Simulation summary

rhombohedral Sr3Bi2O4Te2 (R-3m) | rVV10 | formation energy -1.77 eV/atom
MnP-type PdSi, (100) plane strained biaxially by -1.2% | PET-OMat-S (machine-learned potential) | volume 14.9 Å³/atom; vs experiment: unstrained PdSi (Pnma): volume = 14.51 Å³/atom (diffraction)
chalcopyrite ZnGeP2 (I-42d), +3.38% shear strain between [100] and [001] | r2SCAN+D3(BJ) | static dielectric constant 12.1; vs experiment: unstrained ZnGeP2 (chalcopyrite, I-42d): static permittivity = 11.48
tetragonal LuBi3O4Br4 (I4mm) | HSE06+D3(BJ) | mean electron effective mass 0.29 m_e
orthorhombic SrCa2SSe2 (Immm) | GGA-PBEsol | static dielectric constant 12.1
orthorhombic La2Ni8SiGe (Immm) | DFT-LDA | theoretical band gap 0.00 eV
orthorhombic InGa2AlAs4 (Pmm2), (001) plane strained biaxially by +0.8% | PET-OMAD-S (machine-learned potential) | lowest optical phonon at the zone centre (negative if imaginary) 49.65 cm⁻¹
La2Sc2InN5 (R3m), on the lattice of Y2Sc2InN5 | r²SCAN | mean distance to the nearest neighbour 2.306 Å | mean distance from the La site to its 6 nearest neighbours 2.474 Å